Simulation summary

Ge3Si3N8 [Pm] | GGA-PBE | V/N: 11.6 Å3/atom
KBe2BO3F2 [R32], at 5 GPa | r²SCAN | cell length a: 4.427 Å | unit-cell edge length c: 15.58 Å | ρ: 2.900 g cm⁻³ | average nearest-neighbor distance: 1.564 Å [lab value: KBe2BO3F2 (C2) at ambient pressure: density 2.38 g/cm³ (single crystal, X-ray density, X-ray diffraction)]
ZnPb6Te7 [R-3m] | GGA-PBEsol | cell length a: 4.473 Å | unit-cell edge length c: 76.97 Å | ρ: 8.224 g cm⁻³ | average nearest-neighbor distance: 3.147 Å
NdCrO3 [Pm-3m] | GGA-PBEsol | cell length a: 3.789 Å | ρ: 7.454 g cm⁻³ | average nearest-neighbor distance: 2.052 Å [lab value: a = 3.89 Å (diffraction); NdCrO3 (perovskite, Pnma): density 7.088 g/cm³ (from unit-cell volume)]